Simulation summary

rhombohedral Li2TaNbS6 (space group R-3), -0.5% axial strain in the [0001] direction / DFT (PBEsol) / lattice parameter a: 6.228 Å / length of lattice vector c: 16.44 Å / ρ: 4.331 g/cc / mean nearest-neighbour distance: 2.428 Å / d_min(Li–first shell): 2.478 Å / maximum first-shell bond length around lithium: 2.638 Å
TaNbCN (space group R3m) / DFT (PBEsol) / lattice parameter a: 3.125 Å / length of lattice vector c: 15.37 Å / ρ: 11.49 g/cc / mean nearest-neighbour distance: 2.179 Å / d_min(Nb–first shell): 2.167 Å / maximum first-shell bond length around niobium: 2.293 Å
trigonal ordered Hg0.5Zn0.5S (space group P3m1) / DFT (PBEsol) / lattice parameter a: 3.948 Å / length of lattice vector c: 6.579 Å / ρ: 6.172 g/cc / mean nearest-neighbour distance: 2.378 Å
trigonal MgZnAsCl (space group P3m1), at 4.5 GPa / r2SCAN meta-GGA / lattice parameter a: 4.520 Å / length of lattice vector c: 4.898 Å / ρ: 3.834 g/cc / mean nearest-neighbour distance: 2.449 Å / d_min(Zn–first shell): 2.449 Å / maximum first-shell bond length around zinc: 2.449 Å
orthorhombic KLiTa2O6 (space group Pmm2), -0.8% axial strain in the [010] direction / DFT (PBE) / lattice parameter a: 4.005 Å / cell parameter along the b axis: 7.938 Å / length of lattice vector c: 4.057 Å / ρ: 6.488 g/cc / mean nearest-neighbour distance: 2.028 Å / d_min(Ta–first shell): 1.873 Å
L10 FeNi (space group P4/mmm), -2% biaxial strain in the (001) plane / DFT (PBEsol) / lattice parameter a: 2.424 Å / length of lattice vector c: 3.592 Å / ρ: 9.011 g/cc / mean nearest-neighbour distance: 2.424 Å / d_min(Fe–first shell): 2.424 Å / maximum first-shell bond length around iron: 2.483 Å [experiment: unstrained FeNi (tetrataenite, P4/mmm): density = 8.275 g/cm³ (calculated from cell); unstrained FeNi (tetrataenite, tetraauricupride type, P4/mmm): a = 2.533, c = 3.582 Å (primitive tetragonal cell, Z=1)]
monoclinic Li2BeSiO4 (lithium beryllium silicate) (space group Pc), +2.25% axial strain in the [010] direction / DFT (PBEsol) / lattice parameter a: 4.690 Å / cell parameter along the b axis: 5.055 Å / length of lattice vector c: 7.651 Å / ρ: 2.665 g/cc / mean nearest-neighbour distance: 1.718 Å / d_min(O–first shell): 1.638 Å [experiment: Li2BeSiO4 (Pc): a = 4.702 Å (single crystal, single-crystal X-ray diffraction, on the paper's own axes); unstrained Li2BeSiO4 (liberite, Pc): density = 2.69 g/cm³]
rhombohedral ZrNb3C4 (space group R-3m) / DFT (PBEsol) / lattice parameter a: 3.179 Å / length of lattice vector c: 31.20 Å / ρ: 7.625 g/cc / mean nearest-neighbour distance: 2.240 Å / d_min(Nb–first shell): 2.231 Å / maximum first-shell bond length around niobium: 2.234 Å
orthorhombic HfZrNb2O8 (space group Pmm2), at 7.5 GPa / DFT (PBEsol) / lattice parameter a: 3.519 Å / cell parameter along the b axis: 3.513 Å / length of lattice vector c: 9.956 Å / ρ: 7.874 g/cc / mean nearest-neighbour distance: 2.052 Å / ⟨d⟩ from the Nb site to its 4 NNs: 2.041 Å
cubic RuNi2Ga (space group Fm-3m), at 4 GPa / DFT (PBE) / lattice parameter a: 5.817 Å / ρ: 9.723 g/cc / mean nearest-neighbour distance: 2.519 Å / d_min(Ga–first shell): 2.519 Å / maximum first-shell bond length around gallium: 2.519 Å / (V − V0)/V0: -2.107 %
layered lithium cobalt dioxide / DFT (PBEsol) / lattice parameter a: 2.815 Å / length of lattice vector c: 13.80 Å / ρ: 5.149 g/cc / mean nearest-neighbour distance: 1.951 Å [experiment: a = 2.816, c = 14.053 Å (layered rhombohedral, hexagonal setting, powder XRD), density = 5.1 g/cm³ (α-NaFeO2 type, theoretical (X-ray) density)]
hexagonal KGeSbBr2 (space group P-6m2), at 1.5 GPa / DFT (PBE) / lattice parameter a: 4.725 Å / length of lattice vector c: 9.109 Å / ρ: 3.708 g/cc / mean nearest-neighbour distance: 2.846 Å / ⟨d⟩ from the Sb site to its 3 NNs: 2.728 Å